Q: What does r2SCAN give for Ca<sub>2</sub>CrTc<sub>2</sub>O<sub>12</sub> (space group Pbcn, #60)?
A: The calculated smallest direct gap is 2.52 eV.

Task: estimate the r2SCAN result for Ca2LaTaO6 (space group R3).
Answer: calculated smallest direct gap 4.91 eV

Task: estimate the HSE06 result for Mg4CdS5 (space group I4/m).
Answer: calculated smallest direct gap 3.28 eV and calculated fundamental gap including spin–orbit effects 3.00 eV

Task: estimate the r2SCAN result for AgAlP<sub>2</sub>S<sub>6</sub> (space group C2, #5).
Answer: calculated smallest direct gap 2.51 eV

Task: estimate the HSE06 result for Na<sub>2</sub>MgGeO<sub>4</sub> (space group I-4, #82).
Answer: calculated smallest direct gap 5.34 eV, density 3.23 g cm⁻³ and energy above the convex hull of competing phases 17 meV atom⁻¹

Task: estimate the HSE06 result for T′-phase lanthanum cuprate.
Answer: calculated smallest direct gap 2.63 eV and calculated fundamental gap including spin–orbit effects 2.23 eV

Task: estimate the HSE06 result for RbSr<sub>3</sub>Cu<sub>11</sub>CoO<sub>16</sub> (space group Cm, #8).
Answer: calculated smallest direct gap 2.20 eV, density 4.98 g cm⁻³ and energy above the convex hull of competing phases 26 meV atom⁻¹

Task: estimate the HSE06 result for BiNi<sub>2</sub>ScO<sub>6</sub> (space group R3, #146).
Answer: calculated smallest direct gap 2.43 eV, density 6.83 g cm⁻³ and energy above the convex hull of competing phases 75 meV atom⁻¹

Task: estimate the HSE06 result for Li4Sr2CaSi2N6 (space group Cm).
Answer: calculated smallest direct gap 3.89 eV and calculated fundamental gap including spin–orbit effects 3.77 eV

Q: What does HSE06 give for germanium telluride (GeTe) (space group Pnma, #62)?
A: The calculated smallest direct gap is 0.84 eV.

Task: estimate the HSE06 result for GdMg<sub>11</sub>FeSi<sub>11</sub>O<sub>36</sub> (space group P1, #1).
Answer: calculated smallest direct gap 3.64 eV

Q: What does HSE06 give for CaMg<sub>2</sub>As<sub>2</sub> (space group P-3m1, #164)?
A: The calculated smallest direct gap is 2.42 eV.

Q: What does HSE06+D3 give for potassium chloride (KCl) (space group Cmcm, #63)?
A: The calculated smallest direct gap is 6.64 eV, the density is 2.25 g cm⁻³ and the energy above the convex hull of competing phases is 37 meV atom⁻¹.
In experiments on KCl (Fm-3m), the band gap is 8.7 eV (single crystal, direct) and the density is 1.9865 g/cm³.

Q: What does r²SCANh give for ZnUO4 (space group P21/c)?
A: The calculated smallest direct gap is 3.14 eV and the density is 7.77 g cm⁻³.

Task: estimate the HSE06 result for Ba<sub>3</sub>Si<sub>2</sub>O<sub>7</sub> (space group C2/c, #15).
Answer: calculated smallest direct gap 5.90 eV

Task: estimate the HSE06 result for Ag<sub>2</sub>CdSiO<sub>4</sub> (space group Pc, #7).
Answer: calculated smallest direct gap 1.88 eV and calculated fundamental gap including spin–orbit effects 1.71 eV

Task: estimate the HSE06 result for Sr3PtHf2O9 (space group P21/c).
Answer: calculated smallest direct gap 3.77 eV

Q: What does HSE06 give for boron phosphide (BP) (space group R3m, #160)?
A: The calculated smallest direct gap is 3.80 eV and the density is 3.00 g cm⁻³.
Measurements on BP (F-43m) find a smallest direct gap of 4.25 eV (film, photo- and electroreflectance). Measurements on BP (cubic, F-43m) find a density of 2.97 g/cm³.

Q: What does PBEsol give for Na9O3(PO4) (space group P-4m2)?
A: The calculated smallest direct gap is 0.89 eV.

Q: What does r2SCAN give for LiTaWO<sub>6</sub> (space group P4<sub>2</sub>nm, #102)?
A: The calculated smallest direct gap is 2.33 eV.

Q: What does r²SCANh give for Ra<sub>3</sub>Ge<sub>4</sub>Se (space group I4/mcm, #140)?
A: The calculated smallest direct gap is 1.35 eV, the calculated fundamental gap including spin–orbit effects is 1.36 eV, the density is 6.41 g cm⁻³ and the energy above the convex hull of competing phases is -19 meV atom⁻¹.

Task: estimate the HSE06 result for Cs<sub>3</sub>Li<sub>2</sub>MgPSeS (space group P2<sub>1</sub>/m, #11).
Answer: calculated smallest direct gap 2.49 eV and calculated fundamental gap including spin–orbit effects 2.45 eV

Q: What does HSE06 give for Na<sub>2</sub>ThMoO<sub>6</sub> (space group Cmc2<sub>1</sub>, #36)?
A: The calculated smallest direct gap is 4.38 eV.

Task: estimate the HSE06 result for Y<sub>3</sub>Au<sub>3</sub>Sb<sub>4</sub> (space group I-43d, #220).
Answer: calculated smallest direct gap 1.10 eV and calculated fundamental gap including spin–orbit effects 0.89 eV

Task: estimate the HSE06+D3 result for ilmenite-type magnesium metasilicate.
Answer: calculated smallest direct gap 8.61 eV, density 3.91 g cm⁻³ and energy above the convex hull of competing phases 60 meV atom⁻¹
As measured, it has a density of 3.81 g/cm³ (ilmenite type, from unit cell). As measured, MgSiO3 (enstatite, Pbca) has a band gap of 8.8 eV (300 K, normal-incidence specular reflectance).

Q: What does HSE06 give for Ag2ZnSiSe4 (space group I-4)?
A: The calculated smallest direct gap is 1.98 eV and the calculated fundamental gap including spin–orbit effects is 1.92 eV.

Q: What does HSE06 give for RbGa<sub>2</sub>Al<sub>5</sub>O<sub>2</sub>N<sub>6</sub> (space group Cmc2<sub>1</sub>, #36)?
A: The calculated smallest direct gap is 4.34 eV.

Q: What does HSE06 give for vanadium monosulfide (VS) (space group P6<sub>3</sub>/mmc, #194)?
A: The calculated smallest direct gap is 2.71 eV.

Q: What does r2SCAN give for BaSi<sub>2</sub>B<sub>2</sub>O<sub>8</sub> (space group P-3, #147)?
A: The calculated smallest direct gap is 5.89 eV.

Q: What does r2SCAN give for marcasite iron ditelluride (space group Pnnm, #58)?
A: The calculated smallest direct gap is 0.91 eV.

Task: estimate the HSE06 result for RaBaCuScO<sub>3</sub>Te (space group P4mm, #99).
Answer: calculated smallest direct gap 2.09 eV and calculated fundamental gap including spin–orbit effects 1.74 eV

Q: What does HSE06 give for KLa(O<sub>2</sub>)<sub>2</sub> (space group C2/m, #12)?
A: The calculated smallest direct gap is 4.87 eV.